Simulation summary

crystal	symmetry	case	functional	remark	result	experiment
VTiO4	No. 31	-	revPBE	-	magnetic moment per atom 0.17 μB per atom	-
CuAu-I ordered In0.5Ga0.5As	No. 115	pressurized to 3 GPa	DFT-PBEsol	-	lowest Γ-point phonon frequency excluding acoustic modes (imaginary reported as negative) 49.16 cm-1	-
bcc In	-	relaxed from I4/mmm	DFT-r2SCAN	-	electronic density of states near the Fermi level (within about 0.2 eV) 0.440 states/eV per atom; mean Fermi speed 16.10 10⁵ m/s; single-crystal elastic constant C11 38.80 GPa; single-crystal elastic constant C12 45.06 GPa; single-crystal elastic constant C44 7.95 GPa; energy relative to the body-centred cubic (bcc) structure 0.00 meV per atom	-
Ga2Al3N5	R3m	+4.5% shear strain between [11-20] and [1-100]	SevenNet-l3i5 (machine-learned potential)	-	strain energy 8.562 meV per atom; τ_shear 5.528 GPa	-
HfMoN2	P-6m2	-4.5% biaxial strain in the (0001) plane, other dimensions held	DFT-PBE	without LO-TO splitting	highest Γ-point phonon frequency 736 cm-1	-
Co2RhRu	No. 156	-	rSCAN	-	magnetic moment per atom 0.89 μB per atom	-
ordered Mg0.4Hg0.2Zn0.4Te	No. 160	R3m ordered phase, 12% dissimilar pairs	SevenNet-l3i5 (machine-learned potential)	-	volume per atom 33.0 Å3/atom	-
MoTiGe2Si2	No. 5	+1.2% (100) biaxial strain	DFT-PBEsol	-	electronic density of states near the Fermi level (within about 0.2 eV) 0.450 states/eV per atom; strain energy 4.029 meV per atom; mean in-plane stress σ∥ (positive = tensile) 3.993 GPa	-
AgCo	No. 187	AFM, alternating (0001) planes	DFT-PBEsol	-	electronic density of states near the Fermi level (within about 0.4 eV) 1.194 states/eV per atom; largest single-site spin moment (m_max) 1.763 μB; energy difference ΔE relative to the calculation started from ferromagnetic (FM) order 18.97 meV per Co atom	-
ordered Ga0.125Al0.875As	No. 115	+1% (001) biaxial strain	PET-OMat-S+D3(BJ) (machine-learned potential)	-	strain energy 1.497 meV per atom; mean in-plane stress σ∥ (positive = tensile) 1.045 GPa	-
ordered Ta0.5Nb0.5O2	No. 65	-	DFT-PBE	-	lattice parameter along the a axis 7.029 Å; b 7.036 Å; cell parameter along the c axis 2.913 Å; mass density 7.789 g/cc; mean nearest-neighbour (NN) spacing 2.031 Å	-
PbZnSe2	R-3m	-	PET-MAD-S 1.6 (machine-learned potential)	-	lowest Γ-point phonon frequency excluding acoustic modes (imaginary reported as negative) -29.87 cm-1	-
Al7Te10	R32	+1% biaxial strain in the (10-10) plane	PET-OMat-S (machine-learned potential)	-	strain energy 0.768 meV per atom; mean in-plane stress σ∥ (positive = tensile) 0.336 GPa	-
TaBiSr2O6	No. 38	-	SevenNet-0 (machine-learned potential)	-	volume per atom 17.5 Å3/atom	-
Ruddlesden–Popper Mn2Ca3O7	No. 36	under uniaxial strain of +3% in the [001] direction, other dimensions fixed	DFT (LDA)	-	largest single-site spin moment (m_max) 2.843 μB	-
ordered Mg0.75Zn0.25O	No. 65	+1% axial strain in the [100] direction	GLLB-SC	-	theoretical band-gap energy 5.70 eV	-
TiAg2Cs2S4	No. 132	-	DFT-PBEsol	-	reciprocal of the direction-averaged inverse hole effective mass 0.576 m_e	-
ZnS	No. 156	-2.4% axial strain in the [0001] direction	SevenNet-0 (machine-learned potential)	-	volume per atom 20.0 Å3/atom	unstrained ZnS (16-layer polytype, P63mc): volume 19.78 Å³/atom (diffraction)
CoNa4KO4	No. 31	-	PBE+U	-	lattice parameter along the a axis 8.191 Å; b 6.060 Å; cell parameter along the c axis 6.039 Å	-
AgCrS2	R3m	+1% biaxial strain in the (0001) plane	HSEsol	-	theoretical band-gap energy 1.79 eV	-
shandite-type Ni3Sn2S2	R-3m	+1% biaxial strain in the (11-20) plane	DFT-PBEsol	-	theoretical band-gap energy 0.00 eV	unstrained Ni3Sn2S2 (R-3m): band gap 0 eV (metallic, no gap)
ordered Co2Si0.75Ge0.25	No. 6	ferromagnetic	DFT (LDA)	doubtful: it includes the strain energy of another functional's geometry	ΔHf -0.43 eV per atom	-
VSnSe2S2	P3m1	-4.5% uniaxial strain along [1-100]	optB88-vdW	-	magnetic moment per atom 0.18 μB per atom	-
Zr2TiNiSi4	Pm	-1% uniaxial strain along [010]	DFT-r2SCAN	-	electronic density of states near the Fermi level (within about 0.2 eV) 0.436 states/eV per atom; strain energy 0.949 meV per atom; tension-positive uniaxial stress -1.897 GPa	-
Al3ScO6	No. 146	-1.5% (0001) biaxial strain	DFT-PBEsol	doubtful	reciprocal of the direction-averaged inverse hole effective mass 2.801 m_e	-
TaK2SbO6	No. 123	+1% axial strain in the [110] direction	rSCAN	-	electron effective mass m* 0.25 m_e	-
ZrHf4CN4	No. 160	-	LAK	-	theoretical band-gap energy 0.00 eV	-
cubic perovskite TiCaO3	-	pressurized to 12 GPa	MACE-MPA-0 (machine-learned potential)	-	volume per atom 11.1 Å3/atom	TiCaO3 (Pnma) at ambient pressure: volume 11.18 Å³/atom (298 K, diffraction)
GeSiN2O	No. 4	-2% (100) biaxial strain	MACE-MPA-0 (machine-learned potential)	-	volume per atom 12.8 Å3/atom	-
AlGa5N6	No. 146	-1.6% axial strain in the [0001] direction	MACE-MPA-0 (machine-learned potential)	-	volume per atom 11.4 Å3/atom	-
La2O2Se	No. 164	-	optB88-vdW	-	reciprocal of the direction-averaged inverse hole effective mass 0.901 m_e	-
CrZrHfN3	No. 107	-	DFT-HSE06	-	theoretical band-gap energy 0.00 eV	-